First-principles data

surface reaction CH$_{3}$CH(C)NCHCNCCH_ads → CH$_{3}$CH(C)NCHCNC_ads + CH_ads over Ni(111) by rev-vdW-DF2 (remark: this method missed its lab check; the saddle has no imaginary mode on a rigid slab; the surface itself rearranges) => activation barrier from the adsorbed reactant 0.86 eV
Hf-O bond breaking by HF$_{2}$⁻(aq) in HfO$_{2}$ modeled as a Hf(OH)$_{3}$-OHf(OH)$_{3}$ cluster, pathway with the entering group first bound to the metal, at 1 M etchant with 3 more explicit waters by r2SCAN-D4/SMD//B3LYP-D4 (remark: this method missed its lab check; the change with temperature is unreliable; the metal has fewer neighbors than in many solids, so may react far more easily than its film; the metal may hold too few waters; ωB97M-V's barriers on metals are below measured ones; forms with a further bridge, which can be much lower, were left out) => log10 of the Eyring rate per bond in s⁻¹ (80 °C, 1 mol/L of etchant) 6.3
PtAl intermetallic (P2$_{1}$3), substitutional O (O_Al) in the off-centre configuration by RPBE + defect scattering theory (remark: not checked against measurements; only the initial slope, as a whole at.% may add far less; spin-orbit coupling would change it) => residual resistivity in the dilute limit 129 μΩ cm per at.%
one Pt atom on free-standing graphene with a six-atom hole (one ring) whose 6 rim atoms are replaced by O, where it lands by r2SCAN+rVV10 => Bader charge of Pt -0.07 e, Hirshfeld moment of Pt 0.00 μB, net spin moment 0 μB, shortest Pt-C distance 2.01 Å
CH$_{3}$F* on Si-terminated TiSi$_{2}$(021) (C49 phase, cell with a < c < b) by detailed balance with unit sticking on r2SCAN+rVV10//rev-vdW-DF2 (remark: the same calculation in rev-vdW-DF2 missed its lab check on binding energies) => log10 of the desorption rate constant in s⁻¹ (200 °C) 12.2, log10 of the desorption rate constant in s⁻¹ (300 °C) 12.4, log10 of the desorption rate constant in s⁻¹ (400 °C) 12.5
unsupported 4-cation-layer (001) slab cleaved from ferroelectric o-Hf$_{0.5}$Zr$_{0.5}$O$_{2}$ (Pca21), (1×2) slab polarized along c, alternating planes of hafnium and zirconium, 1 O²⁻ per 53 Å² cell taken from the negative face and placed on the positive face by one-shot HSE06 on r2SCAN+rVV10 orbitals and geometries (remark: not checked against measurements; it may have no barrier to the lower form; rough, as the bare film leaves this phase; only metastable) => energy change from the bare film (per pair of charges put on the faces, negative if favorable) 3.191 eV
vanadium (Im$\bar{3}$m), O–vacancy complex, O at a site neighboring 5 V by r2SCAN meta-GGA (remark: run without spin, though r2SCAN would give the crystal moments) => shortest O-V distance 1.95 Å, distance of O from the nearest ideal V site (a vacated one) 1.46 Å
interstitial H in amorphous InGaZnO4 of low density (5.24 g/cm³) by r2SCAN meta-GGA (remark: a learned potential made the glass; not checked against measurements; in r2SCAN it would probably ionise first at some sites) => standard deviation over sites of the lowest single-hop barrier (charge -1, H moves among the metals) 0.26 eV
LuSi (Cmcm), 0.2 at.% excess Si by r2SCAN + transition-state theory with r2SCAN vibrations (remark: this method missed its lab check on diffusion in compounds; a lower path may exist) => Arrhenius activation energy at 300 °C of the net-transport (not tracer) diffusivity of Lu (along b) 2.44 eV, log10 of the net-transport (not tracer) diffusivity of Lu in cm²/s at 100 °C (along b) -38.0, log10 of the net-transport (not tracer) diffusivity of Lu in cm²/s at 300 °C (along b) -26.5, log10 of the net-transport (not tracer) diffusivity of Lu in cm²/s at 400 °C (along b) -23.3, prefactor of the net-transport (not tracer) diffusivity of Lu (along b) 8e-06 cm²/s, activation volume of the net-transport (not tracer) diffusivity of Lu (along b) 1.26 atomic volumes
clean Cu(111) surface, Sn atom (bonded to 3 Cu of the surface) of reacted SnI4 (split into I2Sn (on Cu) and 2 × I (on Cu)), adsorbed at an areal density of 1.14/nm² by r2SCAN+rVV10 (remark: other products may be lower) => shortest bond length Sn-Cu (to the surface) 2.58 Å, longest bond length Sn-Cu (to the surface) 2.89 Å, height above the adsorbate-free surface's top heavy atom 2.3 Å
clean AlN(10$\bar{1}$0), surface N atom (bonded to H and 3 Al; level with the adsorbate-free surface's top heavy atom) beside reacted EtSH (split into C2H5S (on Al) and H (on N)), adsorbed at an areal density of 1.08/nm² by r2SCAN on r2SCAN+rVV10 geometries (remark: other products may be lower) => Bader charge of N (ground state) -2.03 e, Bader charge of N (with the core hole, counting its charge) -1.60 e
HBr on clean GaAs(110), molecular adsorbate, areal density 0.74 nm⁻² by r2SCAN+rVV10 (remark: this method missed its lab check; at best metastable, as a reacted form is lower in r2SCAN+rVV10) => adsorption energy (negative if bound) -0.39 eV
Ir(111) with one fcc-bound O atom per four top-layer Ir atoms (2×2 periodicity), Cl atom (bonded to Si; one of 5 alike) of intact adsorbed Si2Cl6, adsorbed at an areal density of 0.98/nm² by r2SCAN on r2SCAN+rVV10 geometries (remark: at best metastable, as a reacted form is lower) => Bader charge of Cl (ground state) -0.72 e, range of the initial-state Cl 2p3/2 shifts over the like atoms (highest less lowest) 0.28 eV
quartz (silicon dioxide) (P3$_{2}$21), defect pair of N on the O site and Zr on the Si site, defect charge +1, C1 point symmetry by r2SCAN meta-GGA (remark: the structure may be metastable in r2SCAN) => bond length N-O (at the defect) 1.467 Å, net spin moment 0 μB
(100) nickel monoaluminide surface (Pm$\bar{3}$m), outer planes as cut: Al/Ni/Al/Ni at depths of 0.0/1.4/2.9/4.3 Å by optB88-vdW//rev-vdW-DF2 (remark: not checked against measurements) => work function 4.2 eV [experimental value: NiAl (Pm-3m): work function 4.8 eV (single crystal, (110) face)]
the gas-phase reaction AlI3 + HF → AlFI2 + HI by CCSD(T)//PBE0-D3(BJ) (remark: not checked against measurements; the reactants first form a complex; the barrier from the reactants' complex may be much higher) => activation enthalpy at 298 K (one step, from separated reactants) -23.9 kJ/mol